Computed values

At the HSE06 level, Zn_V in wolframite-type InVO4 (P2/c) (site fraction 1/4) shows a computed widest band gap in the vicinity of the Fermi level of 0.983 eV, a computed HOMO-LUMO gap of 0.768 eV, a total spin magnetic moment of the cell of 3 Bohr magnetons and a largest on-site spin moment of 0.862 Bohr magnetons.
In the lab, undoped GeBi2Te4 (R-3m) shows a band gap of 0.23 eV. At the r2SCAN+rVV10 level, Zn_Bi in GeBi2Te4 (R-3m) (site fraction 1/8) shows a computed widest band gap in the vicinity of the Fermi level of 0.956 eV and a computed HOMO-LUMO gap of 0.000 eV.
Experiment gives undoped CdS (β, zincblende, F-43m) a band gap of 2.5 eV. According to HSE06, W_Cd in cubic CdS (F-43m) (site fraction 1/16) (remark: doubtful: the run may have ended in a false, metastable or unconverged electronic or spin state) has a computed widest band gap in the vicinity of the Fermi level of 2.109 eV, a computed HOMO-LUMO gap of 0.000 eV, a total spin magnetic moment of the cell of 0.250 Bohr magnetons and a largest on-site spin moment of 0.190 Bohr magnetons.
According to HISS, neutral I_Cl in Rb4AuI2Cl (P2/m) (cell size N_atoms = 32) has a computed widest band gap in the vicinity of the Fermi level of 3.922 eV and a computed HOMO-LUMO gap of 3.922 eV.
As measured, LiMnO2 (Pmmn) has an ordered moment of 3.69 μB (for Mn, 11 K, neutron powder diffraction). At the HSE06 level, LiMnO2 (Fddd) shows a computed widest band gap in the vicinity of the Fermi level of 3.580 eV, a computed HOMO-LUMO gap of 3.580 eV and a largest on-site spin moment of 3.446 Bohr magnetons.
At the PBE0 level, neutral Sc_Y in YSc2Al3N6 (P-3m1) (cell size N_atoms = 48) shows a computed widest band gap in the vicinity of the Fermi level of 1.739 eV and a computed HOMO-LUMO gap of 1.739 eV.
According to HSE06, neutral V_Li in RbLiSe (P4/nmm) (cell size N_atoms = 24) has a computed widest band gap in the vicinity of the Fermi level of 3.140 eV, a computed HOMO-LUMO gap of 0.000 eV, a total spin magnetic moment of the cell of 0.995 Bohr magnetons and a largest on-site spin moment of 0.142 Bohr magnetons.
According to HSE06, BaMg2S3 (Immm) has a computed widest band gap in the vicinity of the Fermi level of 2.925 eV and a computed HOMO-LUMO gap of 2.925 eV.